Crystal, Symmetry, System, Theory, Remark, Result, lab value
MnFe2 intermetallic, No. 12, -, DFT (PBEsol), doubtful, shortest Mn nearest-neighbour distance 2.430 Å; maximum distance from Mn to its first-shell neighbors 2.457 Å, -
SrMn2As2 (strontium manganese arsenide), No. 164, -2% isotropic strain within the (0001) plane, r2SCAN meta-GGA, not the ground state, calculated bandgap 0.0 eV, -
Cu2CdSnO4, P-3m1, -, MACE-MPA-0 (machine-learned potential), -, lowest q = 0 optical phonon frequency ν_opt (minus sign if imaginary) 31.22 cm⁻¹, -
Sc3B5N8, P3m1, -, r2SCAN+D3(BJ), -, average volume per atom 10 Å³ per atom, -
Cu3GeO4, No. 8, P = 12 GPa, rev-vdW-DF2, -, density of electronic states g(E) within roughly 0.2 eV on either side of the Fermi level 0.798 states/eV per atom, -
Mn6AlSi (manganese aluminum silicide), No. 200, -, SevenNet-l3i5 (machine-learned potential), -, polycrystalline longitudinal elastic wave velocity v_l 6.843 km s⁻¹; isotropic aggregate V_S 3.835 km s⁻¹; θ_D^el 565.6 K, -
Si2CGe, No. 187, P = 2 GPa, HSE06 hybrid DFT, -, calculated bandgap 0.0 eV, -
Ta3NbN4, C2, +1.12% shear strain between [010] and [100], rev-vdW-DF2, -, reciprocal of the direction-averaged inverse hole effective mass 0.178 m_0, -
Cd4ZnO5, I4/mmm, -, PBE+D2, doubtful: it includes the strain energy of another functional's geometry, E_form -1.1 eV/atom, -
CaPbZrTiO6, No. 38, -, DFT-LDA, doubtful, reciprocal of the direction-averaged inverse hole effective mass 4.850 m_0, -
AlGaO3 (aluminum gallium oxide), No. 155, -, HSE06@PBE, -, calculated bandgap 5.9 eV, "AlGaO3 (alloy, R-3c): band gap = 6.45 eV (film, XPS energy-loss onset)"
ZrWGa6, C2/m, -2% biaxial strain in the (010) plane, DFT (PBE), -, "density of electronic states g(E) within roughly 0.2 eV on either side of the Fermi level 0.409 states/eV per atom; elastic strain energy 9.164 meV/atom; average in-plane normal stress (+ tensile, − compressive) -4.377 GPa", -
ThIrIn, P-62m, -, r2SCAN meta-GGA, -, average volume per atom 23 Å³ per atom, -
tetragonal caesium superoxide, -, -, PET-OMAD-S (machine-learned potential), -, average volume per atom 22 Å³ per atom, volume = 24.55 Å³/atom (diffraction)
SnSSe, No. 164, -1.6% isotropic strain within the (0001) plane, PBE+D3(BJ), without LO-TO splitting, maximum zone-center phonon frequency (no LO-TO splitting) 332 cm⁻¹, -
orthorhombic TiNiSi, No. 62, -, DFT (PBEsol), -, average volume per atom 13 Å³ per atom, volume = 13.19 Å³/atom (diffraction)
Cs2PbF6 (cesium lead fluoride), No. 225, P = 2 GPa, HSE06@PBE, -, calculated bandgap 5.7 eV, -
VMoTe4 (vanadium molybdenum telluride), No. 187, -, r2SCAN+rVV10, -, net spin moment 0.2 Bohr magnetons per atom, -
Mo4N3, I4/mmm, -, PET-OMat-S (machine-learned potential), -, E_form -0.3 eV/atom, -
AlBNSb, No. 187, -, r2SCAN+D3(BJ), -, E_form 0.3 eV/atom, -
Ga2AlSb3 (gallium aluminum antimonide), No. 44, uniaxial strain ∥ [100]: -3%, DFT (PBE), -, calculated bandgap 0.4 eV, -
Li2Ni2SbO6, No. 20, -, PBE+U, -, average volume per atom 11 Å³ per atom, -
NaZnCoF6 (sodium zinc cobalt fluoride), No. 102, -, r2SCAN meta-GGA, -, maximum atom-resolved spin moment 3.240 μ_B, -
ordered Ge0.375Si0.625, No. 38, +1% isotropic strain within the (100) plane, DFT (PBEsol), -, maximum distance from Ge to its first-shell neighbors 2.451 Å; (100) out-of-plane strain -0.473 %, -
WSSe, -, "2D form, +1.6% equibiaxial in-plane strain", PW91, -, calculated minimum direct energy gap 1.510 eV, -
Os (osmium), No. 194, uniaxial strain ∥ [11-20]: +2%, PET-OMat-S (machine-learned potential), without LO-TO splitting, maximum zone-center phonon frequency (no LO-TO splitting) 205 cm⁻¹, -
W2TiGeSi5, No. 107, +3% isotropic strain within the (001) plane, DFT (PBEsol), -, "density of electronic states g(E) within roughly 0.2 eV on either side of the Fermi level 0.260 states/eV per atom; elastic strain energy 31.58 meV/atom; average in-plane normal stress (+ tensile, − compressive) 11.64 GPa", -
ZrTa2Mn3Si6 (zirconium tantalum manganese silicide), No. 71, -, DFT (PBE), -, "calculated band gap on the k-point mesh, which may exceed the true gap (0 if below 0.1 eV) 0.00 eV", -
ordered Ti0.25Zr0.75O2, No. 25, -, DFT (PBE), -, volumetric mass density 5.507 g/cm3; average nearest-neighbour interatomic distance 2.000 Å; lattice parameter along the a axis 3.567 Å; b-axis length 7.150 Å; unit-cell edge length c 5.314 Å; mean Ti-site bond distance (CN = 4) 1.943 Å, -
Hf3Ge2SiN8, No. 6, -, r2SCAN meta-GGA, -, volumetric mass density 6.928 g/cm3; average nearest-neighbour interatomic distance 1.870 Å; lattice parameter along the a axis 8.224 Å; b-axis length 3.220 Å; unit-cell edge length c 8.287 Å; angle between the a and c axes of the conventional cell 116.3 °, -
L21 NbRu2Al, -, P = 1.5 GPa, RPBE, -, average volume per atom 15 Å³ per atom, NbRu2Al (Fm-3m) at ambient pressure: volume = 14.43 Å³/atom (diffraction)
SnGeSi2O8, No. 35, -1.6% isotropic strain within the (100) plane, SevenNet-l3i5 (machine-learned potential), -, "elastic strain energy 9.535 meV/atom; average in-plane normal stress (+ tensile, − compressive) -10.36 GPa", -